Computed values

According to DFT-PBEsol, Cd2PdCuP2 (#187) (remark: without LO-TO splitting) has an ω_max(Γ) of 357 cm^-1.
At the DFT-r2SCAN level, Ge3O4 (#55) (remark: without LO-TO splitting) shows an ω_max(Γ) of 699 cm^-1.
At the N12 level, Zn2SnTe2Se2 (#3) (under an applied pressure of 4 GPa) shows a calculated energy gap of 0.00 eV.
According to PET-OMAD-S+D3(BJ) (machine-learned potential), K2TeBr4I2 (#12) has a lowest zone-centre optic mode frequency (negative when imaginary) of 34.87 cm^-1.
According to DFT-PBEsol, Zr2TiN3 (#71) (remark: without LO-TO splitting) has an ω_max(Γ) of 572 cm^-1.
At the DFT-HSE06 level, Pt8Ga (#139) shows a volume per atom of 15.0 Å3/atom.
At the vdW-DF3-opt1 level, RuGeSi (#189) shows a volume per atom of 14.7 Å3/atom.
According to DFT-PBEsol, Sc4HfTiIn6 (#139) has an electron spin polarization in an energy window around EF of 14.94 % and a maximum atom-resolved spin moment of 0.367 μB.
According to DFT-PBEsol, RuAl (#141) has a calculated energy gap of 0.00 eV. When RuAl (Pm-3m) is measured, the band gap is 0 eV (metallic, no gap).
According to DFT-r2SCAN, AgAsCO (#11) has a conduction-band effective mass of 0.60 m₀.
According to rVV10, HfSnSe2Te2 (#164) (-3.6% uniaxial deformation along [0001]) has a lowest zone-centre optic mode frequency (negative when imaginary) of 26.71 cm^-1.
At the TPSSh level, Mg3BN3 (#123) shows a calculated energy gap of 0.89 eV.
At the SevenNet-l3i5 (machine-learned potential) level, Ag3LuBr6 (#146) (remark: without LO-TO splitting) shows an ω_max(Γ) of 166 cm^-1.
According to PET-OMat-S (machine-learned potential), MgTe (#160) (under an applied pressure of 0.5 GPa) has a volume per atom of 34.0 Å3/atom. Measurements on MgTe (P63mc) at ambient pressure find a volume of 32.42 Å³/atom (diffraction).
According to r²SCAN+rVV10, RbNiAsF6 (#143) has a maximum atom-resolved spin moment of 1.729 μB.
At the PET-OMat-S (machine-learned potential) level, ScAl2B2N5 (Imm2) (on the lattice of GaAl2B2N5) shows a lowest zone-centre optic mode frequency (negative when imaginary) of 148.7 cm^-1.
According to N12, VGeBi (#107) has a volume per atom of 18.7 Å3/atom.
At the DFT-HSE06 level, PdAuZn (#107) ((001) in-plane biaxial strain of +2.25%, no out-of-plane cell relaxation) shows an electronic DOS in a window of about ±0.2 eV centered on the Fermi energy of 0.290 states/eV per atom, a mean Fermi speed of 9.809 10⁵ m/s, a strain energy Es of 13.00 meV/atom and an average in-plane normal stress (+ tensile, − compressive) of 5.662 GPa.
According to DFT-PBEsol, LiBS2 (#122) has a c13 of 59.82 GPa, a c33 of 83.31 GPa, a c44 of 58.07 GPa, a Poisson's ratio (Voigt–Reuss–Hill average) of 0.280, a longitudinal sound velocity vl (polycrystalline) of 7.229 km s⁻¹ and an isotropic aggregate VS of 3.993 km s⁻¹.
According to DFT-HSE06, MgRh2NiC (#123) ((110) biaxial strain, ε = -2.4%) has an electronic DOS in a window of about ±0.2 eV centered on the Fermi energy of 0.077 states/eV per atom, a strain energy Es of 17.41 meV/atom and an average in-plane normal stress (+ tensile, − compressive) of -9.814 GPa.
At the PET-MAD-S 1.6 (machine-learned potential) level, BaGaPO (#156) shows a volume per atom of 21.5 Å3/atom.
According to HISS+SOC, Sc2SiSe (#123) has an electronic DOS in a window of about ±0.2 eV centered on the Fermi energy of 0.141 states/eV per atom.
According to vdW-DF-C09, Mo2RhPt (#47) has an electronic DOS in a window of about ±0.2 eV centered on the Fermi energy of 0.735 states/eV per atom and a mean Fermi speed of 4.316 10⁵ m/s.
According to DFT-PBEsol, FeAu (P4/nmm) has an electronic DOS in a window of about ±0.2 eV centered on the Fermi energy of 0.712 states/eV per atom, a mean Fermi speed of 4.131 10⁵ m/s, an electron spin polarization in an energy window around EF of -53.20 % and a maximum atom-resolved spin moment of 2.667 μB. In experiments on FeAu (P4/mmm), the ordered moment is 2.5 μB (film, for Fe).
At the PET-MAD-S 1.6+D3(BJ) (machine-learned potential) level, berndtite (SnS2) (#164) ((0001) biaxial strain, ε = -3%) shows a volume per atom of 22.1 Å3/atom.
At the DFT-r2SCAN level, CaZn3SeTe3 (R3m) shows a lowest zone-centre optic mode frequency (negative when imaginary) of 21.18 cm^-1, an average high-frequency dielectric constant of 6.539 and a polarization-averaged long-wavelength refractive index of 2.557.
At the DFT-PBEsol level, GaAl6Sb7 (#119) shows a directional harmonic mean hole mass ⟨1/mh*⟩⁻¹ of 0.175 m₀, a GH of 29.37 GPa, an aggregate Young's modulus Y (VRH) of 74.47 GPa, a c11 of 98.40 GPa and a c12 of 22.67 GPa.
According to PET-OMat-S (machine-learned potential), InGeSn4Te6 (#12) has a ΘD (elastic) of 187.9 K.
At the r²SCAN+D3(BJ) level, Cs2SnTeO6 (R3) shows a calculated energy gap of 3.15 eV.
At the DFT-r2SCAN level, Ti3Ag2Ga (#123) shows a phonon-limited in-plane resistivity ρab at room temperature of 23.72 μΩ·cm, a phonon resistivity ρph parallel to c at room temperature of 95.48 μΩ·cm, an e-ph coupling constant of 0.637 and an electron mean free path at room temperature of 3.504 nm.
At the DFT-HSE06 level, ScPt2Cd (Fmmm) shows a calculated energy gap of 0.00 eV.
At the r²SCAN+SOC level, Hf2Mo2SSe5Te2 (#6) (remark: doubtful: it includes the strain energy of another functional's geometry) shows a formation enthalpy of -0.85 eV atom⁻¹.